formula & space group & system & theory & remark & result & measured \\
\hline
Al$_8$P$_7$As & Cm, monoclinic & - & PET-OMAD-S (machine-learned potential) & - & elastic-constant Debye temperature T$_D$ 458.4 K & - \\
WC & P63mc & - & DFT-PBEsol & - & electronic density of states near the Fermi level (within about 0.2 eV) 0.233 states/eV per atom; mean magnitude of the group velocity on the Fermi surface 3.438 10⁵ m/s & - \\
WMoSe$_3$Te & P3m1, trigonal & (0001) plane strained biaxially by -3.6% & DFT (LDA) & - & calculated band gap 0.62 eV & - \\
diamond (C) & - & - & DFT-PBEsol & - & calculated lowest direct bandgap 5.567 eV & smallest direct gap = 7.3 eV (diamond, Γ25'v to Γ15c) \\
Ta$_6$NbC$_7$ & R$\bar{3}$m, rhombohedral & under 12 GPa & DFT-r2SCAN & - & electronic density of states near the Fermi level (within about 0.4 eV) 0.294 states/eV per atom & - \\
Ga$_3$AsP$_2$O$_{12}$ & C2, monoclinic & (001) plane strained biaxially by -0.8% & DFT-r2SCAN & - & cell volume per atom 13.0 Å³ per atom & - \\
Ba$_2$VNbO$_6$ & P4/mmm, tetragonal & uniaxial strain ε = +1.5% along [001] & MS2 & - & electronic density of states near the Fermi level (within about 0.2 eV) 0.228 states/eV per atom; spin polarisation in the vicinity of the Fermi level 82.30 % & - \\
ScBiO$_2$S & I4mm, tetragonal & - & MACE-MPA-0+D3(BJ) (machine-learned potential) & - & lowest optical phonon frequency at Γ (imaginary shown as negative) 74.68 cm⁻¹ & - \\
TaNbO$_4$ & Cmmm, orthorhombic & - & PET-OMat-S (machine-learned potential) & - & Hill shear modulus 95.00 GPa; Hill-averaged Young's modulus 250.7 GPa; Hill-averaged Poisson ratio 0.320; speed of sound (longitudinal, polycrystalline) 6.827 km/s; isotropic aggregate V$_S$ 3.516 km/s; elastic-constant Debye temperature T$_D$ 509.6 K & - \\
LaScO$_3$ & R3c, rhombohedral & keeping the YScO$_3$ lattice & DFT-PBEsol & - & calculated lowest direct bandgap 4.419 eV & unstrained LaScO3 (Pnma): band gap = 6.0 eV (onset of optical conductivity) \\
SrBaHf₂O₆ & P4/mmm & - & MACE-MPA-0 (machine-learned potential) & - & cell volume per atom 14.5 Å³ per atom & - \\
SiNiGe & P6$_3$/mmc, hexagonal & - & DFT (LDA) & without LO-TO splitting & highest-frequency Γ mode without LO–TO splitting 338 cm⁻¹ & - \\